Compound & Symmetry & Functional & Remark & Static permittivity & experiment \\
\hline
nickel orthoborate kotoite & - & r²SCAN+rVV10, with HSE06's ε∞ & - & 7.1 & - \\
layered perovskite strontium pyroniobate & Cmc2₁ & HSE06+D3 & - & 41.8 & static permittivity = 48 (at 10 kHz) \\
lanthanum dititanate & P2₁ & PBE+D3 & - & 60.0 & static permittivity = 47 ((110) layered perovskite, at microwave frequency) \\
α-chromia & - & r²SCAN+D3, with HSE06's ε∞ & - & 10.2 & static permittivity = 12 (corundum, at about 2 MHz) \\
rhombohedral potassium iodate & - & BLYP & - & 8.4 & KIO3 (P1): static permittivity = 10 (293 K, at 100 kHz) \\
Sr2InNbO6 & P21/c & r²SCAN+D3 & - & 23.8 & Sr2InNbO6 (phase not stated): static permittivity = 26 (ceramic, microwave frequency) \\
magnesium oxide & - & r²SCAN+rVV10 & - & 9.5 & static permittivity = 9.65 (298 K, dielectric measurement) \\
potassium trimolybdate & C2/c & r²SCANh & - & 8.4 & static permittivity = 5.6 (ceramic, microwave, sintered at 520 C) \\
Ba₂NbO₆Tb & I4/m & r²SCAN+rVV10 & - & 39.3 & Ba(Tb0.5Nb0.5)O3 (alloy, complex perovskite): static permittivity = 39 (at microwave frequency) \\
PbCuAsS3 & Pmn21 & revPBE & - & 18.0 & static permittivity = 40 (seligmannite, 295 K, at 2 GHz) \\
KTiO(AsO4) & Pna21 & revPBE & - & 18.2 & static permittivity = 18 \\
inverse spinel copper ferrite & Imma & B3LYP & - & 18.7 & CuFe2O4 (I41/amd): static permittivity = 8.65 (298 K, at 6.6 cm wavelength, slowly cooled) \\
potassium dimolybdate & P1̄ & PBE+D3 & - & 10.8 & static permittivity = 9.8 (ceramic, 298 K, microwave frequency, 94.1% dense, cold sintered at 120 C) \\
rock-salt magnesium sulfide & Fm3̄m & PBE+D3 & - & 14.0 & static permittivity = 11 (rock salt) \\
BeAl2O4 & Pnma & PBE0 & - & 8.8 & static permittivity = 8.93 (chrysoberyl) \\
corundum-type Mg₄O₉Ta₂ & - & r²SCANh & - & 11.7 & static permittivity = 11.5 (powder, microwave dielectric measurement) \\
europium(III) tungstate & C2/c & HSE06+D3 & D3 may have made this false & 10.9 & - \\
NiO & Fm-3m & DFT-LDA & - & 46.9 & static permittivity = 11.9 (single crystal, 298 K, dielectric measurement) \\
euclase (AlBeHO₅Si) & - & HSEsol & - & 6.4 & static permittivity = 6.64 (a mean over directions, by parallel-plate capacitance, on a single crystal) \\
cadmium indium sulfide & Fd3̄m & r²SCANh & - & 12.2 & static permittivity = 17 \\
strontium thiogallate & Fddd & HSE06+D3 & - & 8.3 & static permittivity = 14 (orthorhombic) \\
Ca2Mg5Si8O22(OH)2 & C2/m & PBE0 & - & 6.6 & static permittivity = 7.6 (tremolite) \\
α-gallium telluride & - & B3LYP & it relaxed far from the starting structure & 6.8 & static permittivity = 9.66 (monoclinic, in the basal plane) \\
cubic perovskite rubidium manganese fluoride & - & PBEsol+U & on the crystal relaxed again in that & 8.9 & static permittivity = 7.1 (single crystal, infrared reflectivity at room temperature) \\
thortveitite-type manganese pyrophosphate & C2/m & B3LYP & - & 10.4 & static permittivity = 7.34 (ceramic, microwave frequency) \\
inverse spinel cobalt gallate & Imma & HSEsol & - & 10.1 & CoGa2O4 (spinel, Fd-3m): static permittivity = 9.2 \\
gallium nitride & - & HSE & - & 9.6 & static permittivity = 9 (wurtzite) \\
germanium & - & r²SCAN & - & 17.5 & static permittivity = 16 (cubic, 298 K) \\
B1 rubidium chloride & - & HSE06+D3 & - & 4.7 & static permittivity = 5 (at 2 MHz) \\
K2NiF4-type strontium orthotitanate & - & r²SCAN0 & - & 47.1 & static permittivity = 37 (ceramic, microwave frequency) \\
aluminum arsenide & - & PBE+D3 & - & 11.2 & static permittivity = 10.06 (zincblende) \\
wolframite-type magnesium molybdate & P2/c & GGA-PBE & - & 16.1 & MgMoO4 (C2/m): static permittivity = 7.07 (ceramic, at microwave frequency) \\